Calculated properties

Cu3AgCl4 (I-42m, #121), -1.6% biaxial strain in the (001) plane; DFT (r2SCAN); calculated minimum direct energy gap 0.765 eV
MgZnSSe (P-4m2), +1% biaxial strain in the (001) plane; r²SCAN+D4; calculated minimum direct energy gap 2.741 eV
Mg3Te2S (Cc), +0.75% biaxial strain in the (001) plane; TASK; calculated minimum direct energy gap 4.187 eV
PbSi4C3Ge2 (Cm); hybrid DFT (HSE06) (remark: doubtful); calculated minimum direct energy gap 0.383 eV
Ga2Al3P5 (R3m); hybrid DFT (HSE06); calculated minimum direct energy gap 2.905 eV
AgAlSe2 (R-3m, #166); hybrid DFT (HSE06); calculated minimum direct energy gap 1.299 eV; vs experimental value: AgAlSe2 (I-42d): band gap 2.55 eV
NaIn2GaI4 (P2/m), -1.5% uniaxial strain along [001]; DFT (r2SCAN); calculated minimum direct energy gap 1.646 eV
Al4As3Sb (Pmm2), -0.5% biaxial strain in the (001) plane; r²SCAN+rVV10; calculated minimum direct energy gap 1.133 eV
wurtzite AlP, at 2 GPa; DD-RSH-CAM; calculated minimum direct energy gap 3.329 eV; vs experimental value: AlP (zincblende, F-43m) at ambient pressure: smallest direct gap 3.63 eV (at zone centre, extrapolated to 0 K)
Ag2CdHfSe2Te2 (Fmm2); PBE0; calculated minimum direct energy gap 2.365 eV
SbTeS2 (P1); DFT (LDA) (remark: doubtful: the gap is so narrow that the bands may be crossed or inverted); calculated minimum direct energy gap 0.232 eV
Ti2CN4 (P-3m1, #164); hybrid DFT (HSE06); calculated minimum direct energy gap 2.623 eV
Ag3AlGa2O6 (C2/m, #12), +1% uniaxial strain along [001]; GW (G₀W₀@PBEsol); calculated minimum direct energy gap 2.241 eV
LiNbOsGe (F-43m); hybrid DFT (HSE06); calculated minimum direct energy gap 2.092 eV; harmonic mean of the directional hole effective masses 0.427 mₑ
CsO4Br (F-43m, #216), on the lattice of CsO4Cl; RS-DDH; calculated minimum direct energy gap 7.994 eV
CaZn2PCl3 (Pm); hybrid DFT (HSE06); calculated minimum direct energy gap 2.794 eV
epsilon-Bi2O3 (Pccn, #56); hybrid DFT (HSE06); calculated minimum direct energy gap 3.196 eV; vs experimental value: Bi2O3 (β, tetragonal, P-421c): band gap 2.58 eV
rock-salt BaTe (Fm-3m), -1.5% biaxial strain in the (110) plane; DFT-PBEsol; calculated minimum direct energy gap 1.704 eV
half-Heusler TiIrSb (F-43m, #216); AM05; calculated minimum direct energy gap 1.697 eV; vs experimental value: smallest direct gap 2.4 eV (powder, diffuse reflectance)
ZrMnCoGe (F-43m, #216), +3% biaxial strain in the (001) plane; TASK (remark: doubtful: the gap is so narrow that the bands may be crossed or inverted); calculated minimum direct energy gap 0.257 eV
Rb2PbO3 (Cmc21, #36); hybrid DFT (HSE06); calculated minimum direct energy gap 2.787 eV
CsNaTeBr4Cl2 (C2, #5); hybrid DFT (HSE06); calculated minimum direct energy gap 3.539 eV
Mg2YNbO6 (R3), on the lattice of Mg2ScNbO6; hybrid DFT (HSE06); calculated minimum direct energy gap 5.483 eV
In2AlGaSe4 (I-42m), on the lattice of In2AlGaTe4; evGW0@r²SCAN; calculated minimum direct energy gap 1.161 eV